Computed values

Crystal	Symmetry	expt.	Functional	V/N [A^3/atom]
TlAsF<sub>4</sub>	C2	-	r2SCAN	19
Mn<sub>3</sub>FeS<sub>6</sub>	R-3	-	r2SCAN	18
Cs<sub>3</sub>PaNp<sub>2</sub>Se<sub>6</sub>	C2/m	-	r2SCAN+rVV10	33
Ti<sub>3</sub>MoZn	Cmcm	-	r2SCAN	16
C<sub>10</sub>H<sub>16</sub>N<sub>10</sub>OS<sub>2</sub>	P-1	-	r2SCAN+rVV10	10
α-FeSO<sub>4</sub>	-	FeSO4 (Pnma): volume = 11.81 Å³/atom (293 K, diffraction)	r2SCAN+U	12
Co2GeAs	P21/c	-	r2SCAN	13
Nb<sub>5</sub>CuSn<sub>3</sub>	P6<sub>3</sub>/mcm	-	r2SCAN	18